First-principles data

Compound & Space group & Case & Theory & Remark & net spin moment [μ_B/atom] & experiment \\
\hline
VS$_{2}$ & Pa-3, #205 & +2% biaxial strain in (001), no Poisson relaxation & DFT (PBEsol) & - & 0.48 & - \\
TlGeVO$_{5}$ & C2/c, #15 & - & PBE+U & - & 0.12 & - \\
MnReO$_{3}$F$_{2}$ & Cmcm, #63 & - & PBE+U & - & 0.00 & - \\
EuCdSTe & R3m, #160 & - & hybrid DFT (HSE06) & - & 1.75 & - \\
Ru$_{8}$SiGe$_{3}$ & P-6m2, #187 & - & DFT (PBEsol) & - & 0.25 & - \\
Bi$_{2}$RuFeO$_{6}$ & Cm, #8 & - & revTPSS & - & 0.58 & - \\
NiO & - & isolated sheet & WC & - & 0.59 & - \\
Gd3ZnGe2 & Pnma & - & PBE+U & - & 3.75 & - \\
MnZn$_{4}$ & Im-3m, #229 & uniaxial strain ε = +1% along [001] & DFT (PBEsol) & not the ground state & 0.00 & - \\
NiMnSb & I-4m2, #119 & at the lattice parameters of AuMnSb & DFT (PBEsol) & - & 0.00 & unstrained NiMnSb (C1_b half-Heusler, F-43m): saturation moment per atom 1.33 μB \\
Zr$_{2}$VRu$_{3}$Si$_{3}$ & Amm2, #38 & +2% biaxial strain in (001), no Poisson relaxation & BLYP & - & 0.14 & - \\
NbCrMo$_{4}$N$_{6}$ & P3m1, #156 & - & DFT (PBEsol) & - & 0.00 & - \\
CrNbVN$_{3}$ & P-62c, #190 & - & LAK & doubtful & 0.22 & - \\
Na$_{4}$Li$_{2}$VO$_{5}$ & Cmcm, #63 & - & PBE+U & - & 0.08 & - \\
MgNiC & P6$_{2}$22, #180 & - & DFT (PBE) & - & 0.00 & - \\
CoNiAl2 & P4/mmm & - & BLYP & - & 0.12 & - \\
VSeS & P-6m2 & - & HSE03 & - & 0.33 & - \\
Co$_{2}$NiCu$_{2}$Al$_{5}$ & P4mm, #99 & -1.5% equibiaxial strain in (001) & DFT (PBEsol) & - & 0.01 & - \\
NbTaCo2 & P4/mmm & - & DFT (PBEsol) & - & 0.80 & - \\
SrRuO$_{3}$ & I4/mcm, #140 & -0.8% equibiaxial strain in (001) & DFT (PBEsol) & - & 0.33 & unstrained SrRuO3 (orthorhombic distorted perovskite (GdFeO3 type), Pnma): saturation moment per atom 0.28 μB (high-field magnetization) \\
NiHfNb2O8 & P2 & - & DFT (r2SCAN) & - & 0.17 & - \\
stannite Cu$_{2}$FeSnS$_{4}$ & - & - & DFT (PBEsol) & - & 0.49 & - \\
CeCuZn & Imm2 & - & DFT-LDA & - & 0.15 & - \\
MnFeCoNi5 & Pmm2 & +1% biaxial strain in the (001) plane & DFT (PBE) & - & 1.34 & - \\
Fe$_{2}$CoPd & Pmmm, #47 & - & DFT-LDA & - & 1.77 & - \\
ReTe$_{2}$ & Pa-3, #205 & +1.6% equibiaxial strain in (110) & DFT (PBE) & - & 0.26 & - \\
GdAgGe & P-62m, #189 & +1.6% equibiaxial strain in (0001) & DFT-LDA & - & 2.34 & - \\
V$_{2}$SSe$_{3}$ & P3m1, #156 & - & DFT-LDA & - & 0.08 & - \\
NbVO$_{4}$ & I4$_{1}$md, #109 & - & revPBE & - & 0.33 & - \\
KNa$_{4}$CoO$_{4}$ & Pmn2$_{1}$, #31 & - & PBE+U & - & 0.00 & - \\
Mn$_{2}$SeTe & R-3m, #166 & shear strain of +3.6% between the [11-20] and [1-100] directions & DFT (PBEsol) & - & 0.00 & - \\
V$_{2}$SnO$_{6}$ & R3m, #160 & - & PBE+U & - & 0.00 & - \\